Computed values

DFT (LDA) run on (0001)-oriented Sc2MgN surface (No. 194) finished: surface energy = 1.10 J/m2
r2SCAN+U run on HfW7Si16O48 (No. 5) (remark: the magnetic order is undecided) finished: largest atomic moment = 0.92 μB, magnetisation = 0.18 T, lead of parallel spins over the best other order = 0.0 meV per magnetic atom
HSEsol run on Ga7Al8GeSb16 (P1) finished: volume = 28.6 Å³/atom
the study of a defect (r2SCAN, against HSE06's band edges) run on cubic indium phosphide (No. 216), substitutional Li impurity at the In site (Li_{In}) finished: defect's formation energy in mid-gap, under the growth that favours it = 1.86 eV
DFT-r2SCAN run on ScP3O9 (scandium metaphosphate) (No. 9) finished: electronic permittivity by r2SCAN = 2.62
DFT-r2SCAN run on ZnSiBi2 (No. 122) finished: bulk modulus = 46 GPa
DFT-r2SCAN run on Mn4Fe2Ga3 (P-3m1) finished: shear modulus = 43 GPa, Young's modulus = 113 GPa
DFT-r2SCAN run on K3SbSe4 (potassium tetraselenoantimonate) (No. 161) finished: density-of-states mass of the electrons = 0.79 mₑ, density-of-states mass of the holes = 2.65 mₑ, electrons' least distance to the next band, among the states near their edge = 0.19 eV, electron mass in the lightest direction = 0.83 mₑ, electron mass in the heaviest direction = 0.87 mₑ, distance from the electrons' edge to the other spin's = 0.00 eV
DFT-r2SCAN run on (01-12)-oriented Al2Ti5N3 surface (No. 166) (remark: on (01−12), next to Ti) finished: barrier to splitting adsorbed NH3 in r2SCAN = 0.84 eV, transition-state energy for splitting NH3 in r2SCAN = -0.121 eV
the RPA on formation and cohesion (on r2SCAN's orbitals) run on Ti6N (No. 162) (remark: from hcp Ti) finished: formation energy by the RPA = -0.55 eV per atom
DFT-r2SCAN run on TaNiSi (No. 62) finished: density = 11.19 g/cm³, energy above competing phases = -48 meV/atom, cohesive energy = 6.47 eV/atom, states at Fermi level = 0.53 per eV per atom
DFT-r2SCAN run on Ho2MgGe2 (No. 127) (remark: 4f moments left out) finished: magnetic moment = 0.00 μB/atom
r2SCAN+rVV10 run on two-layer pseudowollastonite (calcium metasilicate) (No. 15) finished: density = 2.96 g/cm³, energy above competing phases = 16 meV/atom, cohesive energy = 6.42 eV/atom [observed: density = 2.9 g/cm³ (pseudowollastonite)]
DFT-r2SCAN run on TiIrO4 (No. 65), P interstitial (P_{i}) finished: volume that one added P atom takes up = 16.7 Å³, change of the cell's net moment with one P atom added = 0.34 μB
DD-r2SCANH with spin-orbit coupling run on BiNbO4 (Pnna) finished: calculated band gap = 4.62 eV [observed: band gap = 3.08 eV (powder, diffuse reflectance)]
optB88-vdW run on VSe2 (vanadium diselenide) (No. 194) (remark: the magnetic order is undecided) finished: largest atomic moment = 0.85 μB, magnetisation = 0.00 T, size of the spin polarisation at Fermi level = 0.00 %, lead of parallel spins over the best other order = 0.0 meV per magnetic atom
DFT-PBEsol run on Ca2CuAg (No. 38) finished: shear modulus = 19 GPa, Young's modulus = 49 GPa
DFT-r2SCAN run on Zr5N6 (No. 12) finished: elongation of the equilibrium shape = 1.02, flatness of the equilibrium shape = 1.01, share of the equilibrium shape on its main form of face = 65 %, mean surface energy of the equilibrium shape = 1.32 J/m², formation energy of a 5 nm particle = -1.680 eV per atom, sphericity of the equilibrium shape = 0.82
DFT-r2SCAN run on (332)-oriented Hf2Ge surface (No. 140) finished: surface energy = 2.13 J/m2
r2SCAN+rVV10 run on Cs4Mg3Cl10 (No. 139) finished: bulk modulus = 31 GPa
DD-r2SCANH with spin-orbit coupling run on Cd2OS (No. 33) finished: excess of the least direct gap over the band gap by DD-r2SCANH = 0.00 eV
a hydrogen-like model (on r2SCAN+rVV10's band mass) run on MgHg2S3 (No. 44), Li interstitial (Li_{i}) (remark: a hydrogen-like estimate) finished: defect's donor level, below the conduction-band bottom = 0.01 eV, defect's deepest level, from the nearer band edge = 0.01 eV
DFT-r2SCAN run on (041)-oriented La3Pt2Zn3 surface (No. 63) finished: work function = 3.07 eV
r2SCAN+U, scaled to measurement run on CaTiO3 (calcium titanate) (No. 148) finished: energy of Mn²⁺'s emission from r2SCAN+U = 1.95 eV